Simulation summary

pyrochlore Lu2Zr2O7 (space group Fd-3m)
functional: DFT-PBEsol
volume per atom: 12 Å3/atom

Ti2NbN3 (space group P-3m1)
functional: DFT-r2SCAN
electronic density of states near the Fermi level (within about 0.2 eV): 0.429 states/eV per atom

hexagonal AlNbTiC (space group P-6m2)
functional: DFT-r2SCAN
volume per atom: 14 Å3/atom

rhombohedral CdCs₄AsP (space group R3m)
functional: DFT-PBEsol
remark: doubtful
static εr: 9

tetragonal AgZrSi₂ (space group P4/nmm), [110]–[001] shear strain: +1.8%
functional: PET-OMat-S (machine-learned potential)
strain energy: 1.289 meV per atom
shear component of the stress tensor: 1.327 GPa

orthorhombic InNiRbF₆ (space group Imma)
functional: PBE+U
a-axis lattice constant: 7.476 Å
lattice parameter b: 7.814 Å
cell parameter along the c axis: 10.72 Å

trigonal GaIn₂Se₂S₂ (space group P3m1), under 4 GPa
functional: r2SCAN+D3(BJ)
relative volume change: -7.928 %

PdAg2Cu3Sn2 (space group Pm)
functional: DFT-PBE
min. Pd–1NN distance: 2.767 Å
longest center-to-vertex distance in the Pd coordination polyhedron: 3.039 Å

orthorhombic TaTi₂CrC₄ (space group Cmmm)
functional: MACE-MPA-0 (machine-learned potential)
volume per atom: 10 Å3/atom

Mg2Zn2S3Se (space group P3m1)
functional: SevenNet-l3i5 (machine-learned potential)
E_form: -1.0 eV atom⁻¹

BiSbS3, sheet
functional: DFT-PBE
electron affinity: 5.3 eV

monoclinic Ga₂ZnLi (space group P2/m), with the lattice vectors of LiCdGa₂
functional: SCAN
electronic density of states near the Fermi level (within about 0.4 eV): 0.329 states/eV per atom

Ba2Au3Sb3O8 (space group R32)
functional: MACE-MPA-0 (machine-learned potential)
volume per atom: 17 Å3/atom

orthorhombic NbOSe (space group Cmmm)
functional: SevenNet-0 (machine-learned potential)
E_form: -1.5 eV atom⁻¹

HgZnI4, sheet
functional: LAK
electron affinity: 4.8 eV

CaF2-type platinum dialuminide
functional: DFT-PBE
calculated density: 7.843 g/cm³
average nearest-neighbor distance: 2.578 Å
a-axis lattice constant: 5.953 Å
mean Al-site bond distance (CN = 4): 2.578 Å
experimental value: density 7.963 g/cm³ (X-ray), a = 5.91 Å (fluorite, 298 K)

NbYN₂Br₂, two-dimensional structure
functional: DFT-PBE
remark: doubtful: it includes the strain energy of another functional's geometry
E_form: -1.4 eV atom⁻¹

rock-salt mercury telluride (space group Fm-3m)
functional: PBE+SOC
electronic density of states near the Fermi level (within about 0.2 eV): 0.546 states/eV per atom
average Fermi velocity: 6.914 10⁵ m/s

BiSbSe₃, two-dimensional structure, biaxial in-plane strain ε = +2.4%
functional: DFT-PBE
strain energy: 8.049 meV per atom
mean in-plane 2D stress (positive = tensile): 1.853 N/m

Ti3Co3PbSi2 (space group P-62m)
functional: DFT-PBEsol
volume per atom: 14 Å3/atom

tetragonal Ga₂Sc₂Li (space group P4/mbm)
functional: DFT-PBE
calculated VBM–CBM gap: 0.0 eV

aluminum arsenide (AlAs), (001)-plane biaxial strain: +1.5%
functional: PBE+D3(BJ)
calculated VBM–CBM gap: 1.3 eV
experimental value: unstrained AlAs (F-43m): band gap 2.16 eV

tetragonal barium tritelluride (BaTe₃) (space group P-42₁m), +2.4% uniaxial strain parallel to [100]
functional: DFT-PBEsol
remark: doubtful
min. Te–1NN distance: 3.000 Å
longest center-to-vertex distance in the Te coordination polyhedron: 3.064 Å

elpasolite Cs2KInF6 (space group Fm-3m), +4.5% shear strain between [110] and [001]
functional: DFT (LDA)
remark: doubtful
hole effective mass (harmonic mean over directions): 1.960 m_e